## Hf3ZrAu2 (space group P4mm)
r²SCAN results
Hf–Au nearest-neighbor distance: 2.92 Å
Zr–Au nearest-neighbor distance: 3.04 Å

## IrPdAl4 (space group C2/m)
r²SCAN results
interband ε2 averaged over 800–2500 nm: 17

## monoclinic Y2W2Ge2C (space group C2/m)
r²SCAN results
average Bader charge of Y: 1.72 e
average Bader charge of W: 0.30 e
average Bader charge of Ge: -1.11 e
average Bader charge of C: -1.82 e

## triclinic GaAl3O6 (space group P-1)
r²SCAN results
modulus of elasticity in shear: 104 GPa
elastic modulus: 266 GPa
transverse contraction ratio: 0.28
theoretical density: 4.27 g/cm^3
bulk modulus B: 198 GPa
AU: 0.80

## rhombohedral SrHgI2 (space group R-3m)
r2SCAN + SOC results
hole-band spin splitting: 0.00 meV
k-linear spin-splitting coefficient of the valence band: 0.00 eV Å
magnitude of the conduction-band spin splitting: 0.00 meV
SOC-induced spin-splitting parameter α (conduction band): 0.00 eV Å

## HfZrTa2Sn2 (space group I4mm)
r²SCAN results
L* (CIELAB colour): 76
a* coordinate in CIELAB color space: 2
CIE 1976 b* coordinate: 2
C*ab: 3

## LiAgSiF6 (space group P-31c)
r2SCAN shifted to the HSE06 gap results
direct optical absorption onset E_onset at 1 μm⁻¹: 6.09 eV
theoretical E_onset − Eg: 0.69 eV
direct optical absorption onset E_onset at 10 μm⁻¹: 9.09 eV
α_direct at λ = 589 nm: 0.00 per μm
maximum theoretical PV efficiency for a 0.5-micrometer-thick absorber (direct absorption only): 0.0 %

## Cu2SnS3 (space group Imm2)
r²SCAN results
Cu-site Vzz: 2.20 ×10²¹ V/m²
ηQ(Cu): 0.49
size of the Cu NMR quadrupolar coupling CQ: 11.7 MHz
highest ν_NQR(Cu): 6.08 MHz
Sn-site Vzz: -10.0 ×10²¹ V/m²
ηQ(Sn): 0.55

## rhombohedral CoAuGe2 (space group R-3m)
r²SCAN results
volume: 16.1 Å3/atom

## tetragonal Ca2AsH (space group P4/nmm)
r2SCAN + SOC results
SOC-corrected r2SCAN band gap: 1.16 eV

## Ba2AgZn6Al (space group C2/m)
r²SCAN results
ρλ product along the least favorable axis: 38.6 ×10⁻¹⁶ Ω m²

## orthorhombic Sc4BiSe2 (space group Cmcm)
r²SCAN results
interband part of Im ε(ω) at a photon energy of 0.5 eV: 64
interband part of Im ε(ω) at a photon energy of 0.75 eV: 37
interband part of Im ε(ω) at a photon energy of 1 eV: 21
interband part of Im ε(ω) at a photon energy of 1.25 eV: 18
interband part of Im ε(ω) at a photon energy of 1.5 eV: 16
interband part of Im ε(ω) at a photon energy of 2 eV: 11

## Zr3Ni3Bi4 (space group I-43d)
r2SCAN shifted to the HSE06 gap results
n∞: 5.71
electronic dielectric constant: 32.6
real part of the complex refractive index at 589 nm: 4.63
direct optical absorption onset E_onset at 1 μm⁻¹: 0.89 eV
theoretical E_onset − Eg: 0.27 eV
direct optical absorption onset E_onset at 10 μm⁻¹: 1.06 eV

## monoclinic SrMg3Zn2 (space group C2/m)
r²SCAN results
Sr 4d PDOS at EF (states/eV/Sr atom): 1.09
Zn 3d PDOS at EF (states/eV/Zn atom): 0.006

## orthorhombic Na5VO5 (space group Pbcm)
r²SCAN results
average Bader charge of Na: 0.86 e
average Bader charge of V: 2.20 e
average Bader charge of O: -1.30 e

## tetragonal Ta4CrSi3 (space group I4/mcm)
r²SCAN results
average atomic basin volume of tantalum from Bader analysis: 14.8 Å^3
average atomic basin volume of chromium from Bader analysis: 11.7 Å^3
average atomic basin volume of silicon from Bader analysis: 16.6 Å^3

## orthorhombic Y3GeSe2 (space group Immm)
r²SCAN results
remark: metallic, and in good metals electrons carry most of the heat
κe (Wiedemann–Franz, 300 K): 37 W/m·K
bulk/shear modulus ratio: 1.49
longitudinal speed of sound: 5.09 km s⁻¹
speed of sound (transverse waves): 3.03 km s⁻¹
Debye velocity: 3.35 km s⁻¹
θD: 343 K
κph,min: 0.73 W/m·K

## CaMg5As4 (space group P-3m1)
r²SCAN results
E_hull: 17 meV per atom
cohesive energy Ec: 3.16 eV/atom
theoretical density: 3.45 g/cm^3

## CsLiBaP2O7 (space group P21/c)
r²SCAN results
volume: 16.6 Å3/atom
observed: volume 16.47 Å³/atom (296 K, diffraction)

## monoclinic C12H12N4 (space group C2/c)
r2SCAN+rVV10 results
VB1–VB2 splitting: 0.26 eV

## orthorhombic LaRuAl (space group Pnma)
r²SCAN results
average atomic basin volume of lanthanum from Bader analysis: 21.6 Å^3
average atomic basin volume of ruthenium from Bader analysis: 28.5 Å^3
average atomic basin volume of aluminum from Bader analysis: 11.9 Å^3

## PdAu8Al6 (space group R-3)
r²SCAN results
interband part of Im ε(ω) at a photon energy of 3 eV: 9.8
interband part of Im ε(ω) at a photon energy of 5 eV: 4.3

## rhombohedral NaTl2Rh3O8 (space group R3m)
r²SCAN results
Rh–O nearest-neighbor distance: 2.00 Å
Na–O nearest-neighbor distance: 2.22 Å
Tl–O nearest-neighbor distance: 2.24 Å

## CaZn2Sn2 (space group P21/m)
r²SCAN results
C_abs/V of a small sphere in water (400–700 nm): 9.4 μm²/μm³
C_abs/V of a small sphere in water (700–1350 nm): 4.9 μm²/μm³